Calculated properties

zirconium cobalt germanide (Zr4Co7Ge6) [Im-3m] (+3.6% (111) biaxial strain) was studied in SevenNet-0 (machine-learned potential), where its atomic volume equals 15 Å³/atom. GaAlP2 [P3m1] was studied in GFN1-xTB (tight binding), where its softest optical mode frequency at q = 0 (negative if unstable) equals 82.69 cm-1. In the lab, InF3 (R-3c) shows a volume of 15.19 Å³/atom (diffraction). Within PBE, indium fluoride (InF3) [R-3c] is found to have an atomic volume of 16 Å³/atom. sodium cesium niobium selenide (NaCsNbSe2) [P3m1] was studied in PBE, where its electronic density of states near the Fermi level (within about 0.2 eV) equals 0.553 states/eV per atom. Within SevenNet-l3i5 (machine-learned potential), gallium aluminum nitride (GaAlN2) [Pmn21] is found to have a formation energy of -1.0 eV atom⁻¹. Ge5Si3 [P3m1] (pressure: 6 GPa) was studied in PET-MAD-S 1.6 (machine-learned potential) (remark: without LO-TO splitting), where its highest phonon wavenumber at q = 0 (without LO–TO splitting) equals 517 cm-1. Within LDA, indium scandium nitride (InScN2) [R3m] (remark: without LO-TO splitting) is found to have a highest phonon wavenumber at q = 0 (without LO–TO splitting) of 605 cm-1. GeSe [F-43m] was studied in r²SCAN (remark: doubtful: it includes the strain energy of another functional's geometry), where its E − E(Pnma) equals 330.1 meV atom⁻¹. Cd2SSe [P3m1] was studied in GW (G0W0@PBE), where its computed VBM–CBM gap equals 1.5 eV. ZrSi3O8 [C2] was studied in PBEsol (remark: doubtful), where its lattice parameter a equals 7.433 angstrom. Sr2BN2Cl [R-3m] was studied in PBE, where its formation energy equals -1.7 eV atom⁻¹. Within MACE-MPA-0 (machine-learned potential), FeRuCo3Ni3 intermetallic [P-4m2] is found to have an atomic volume of 12 Å³/atom.